Computed values

According to PET-OMat, harmonic, on a structure that the potential relaxed and DFT didn't, rock-salt europium monosulfide (remark: without LO-TO splitting) has a highest zone-center phonon frequency of 190 cm-1. Experiment gives it a zone-centre TO phonon of 178.4 cm⁻¹ (cubic, IR measurement). At the LAK level, KGaSnSe4 in #23 shows a formation energy of -0.8 eV/atom. According to r2SCANh, TmPt3 in Pm-3m has a formation energy of -1.2 eV/atom. Experiment gives TmPt3 (Pm-3m) a formation enthalpy of -364.4 kJ/mol, or -0.9442 eV/atom (powder, direct synthesis calorimetry). According to vdW-DF3-opt2, HfRh in #221 has a spin moment of Rh of 0.00 μB. At the rev-vdW-DF2 level, Fe2Ge3 in P-4c2 shows a formation energy of -0.1 eV/atom. According to r2SCAN0, CuSiO3·H2O in #148 has a spin moment of Cu of 0.81 μB. According to revPBE, PrB6 (praseodymium hexaboride) in #221 has a volume of 10 Å³/atom. When it is measured, the volume is 10.00 Å³/atom (diffraction). At the r2SCANh level, Cs2HgSn3S8 in #19 shows a calculated least direct gap of 2.82 eV. Experimentally, it has a band gap of 2.72 eV (orthorhombic). At the revTPSS level, eitelite Na2Mg(CO3)2 shows an isotropic shear modulus of 37.6 GPa, an isotropic Young's modulus of 94.6 GPa, an isotropic Poisson's ratio of 0.259, an elastic constant C11 of 171 GPa, an elastic constant C12 of 43.3 GPa and an elastic constant C13 of 25.7 GPa. According to vdW-DF2, ScCl3 (scandium(III) chloride) in #148 has a volume of 27 Å³/atom. In experiments on ScCl3 (R-3), the volume is 26.11 Å³/atom (293 K, diffraction). At the HSE level, Y-211 (Y-211) (geometry optimized with r2SCAN) (remark: on the structure from r²SCAN, of the electrons alone, at long wavelengths) shows a refractive index of 2.04 and a birefringence of 0.0532. According to revTPSS, bixbyite-type thallium sesquioxide has a lattice constant a of 10.660 Å. Measurements on it find a = 10.543 Å (avicennite, diffraction).